Hf3Cu2Ag (P4/nmm, #129) by DFT-r2SCAN → volume 18 Å³ per atom
Li2PtAl2 (R-3m, #166) by DFT-PBEsol → volume 14 Å³ per atom
CuReO4 (Fd-3m, #227) by r²SCAN+U+rVV10 → volume 13 Å³ per atom
Ti3Ag4C2 (P-3m1, #164) by DFT-r2SCAN → volume 15 Å³ per atom
Sc2ZrO5 (Cmcm, #63) by DFT-r2SCAN → volume 14 Å³ per atom
NaYBe13Se15 (P-6c2) by DFT-HSE06 → volume 18 Å³ per atom
K4CuCl5 (C2/m, #12) by DFT-r2SCAN → volume 31 Å³ per atom
Mg15RuS16 (Im-3m, #229) by r²SCAN+rVV10 → volume 17 Å³ per atom
CeSc3In4(BO3)8 (R-3, #148) by DFT-HSE06 → volume 11 Å³ per atom
ReCoSi (Pnma, #62) by DFT-r2SCAN → volume 12 Å³ per atom
Li8Ge2TeSe7 (Pmn21, #31) by r²SCAN+rVV10 → volume 23 Å³ per atom
Sr7Sn23Sb2O32 (P1) by HSEsol → volume 18 Å³ per atom
Cs2LiMgAsSe (C2/m, #12) by optB86b-vdW → volume 30 Å³ per atom
Li2WSiN4 (I-42m, #121) by r²SCAN+rVV10 → volume 11 Å³ per atom
FeB-type ZrGe by DFT-r2SCAN → volume 19 Å³ per atom
Ca2ThBrF5 (R-3m, #166) by r²SCAN+rVV10 → volume 17 Å³ per atom
Mo2Te3 (C2/m, #12) by r²SCAN+rVV10 → volume 25 Å³ per atom
Ba3Ge2Se2 (Amm2, #38) by r²SCAN+rVV10 → volume 36 Å³ per atom
Mg8Ni15RhO24 (Cm) by r²SCAN+U → volume 9 Å³ per atom
CdZn7P16 (C2, #5) by DFT-r2SCAN → volume 20 Å³ per atom
Y3IrO6 (P21/c, #14) by DFT-HSE06 → volume 13 Å³ per atom
Be9C3N2 (I-4m2, #119) by DFT-r2SCAN → volume 7 Å³ per atom
CaCu2TiO4 (C2/c, #15) by DFT-HSE06 → volume 13 Å³ per atom
KGa3O5 (Pna21, #33) by DFT-r2SCAN → volume 14 Å³ per atom
LiAuO2 (P42/mmc, #131) by DFT-r2SCAN → volume 12 Å³ per atom
Na3Cu26 (Cmcm, #63) by r²SCAN+rVV10 → volume 14 Å³ per atom
NaNi2AlO6 (P2/m, #10) by r²SCAN+U+rVV10 → volume 11 Å³ per atom
Fe2CoPb (Cmcm, #63) by DFT-r2SCAN → volume 15 Å³ per atom
ZnZrN2 (R-3m) by DFT-HSE06 → volume 11 Å³ per atom
Zr2Fe2GeSi (Pmc21, #26) by DFT-r2SCAN → volume 16 Å³ per atom
UOTe (P4/nmm, #129) by DFT-r2SCAN → volume 21 Å³ per atom; vs measured: volume = 20.12 Å³/atom (diffraction)
Ga8Al7Ge2SiAs14 (Fmm2) by DFT-r2SCAN → volume 23 Å³ per atom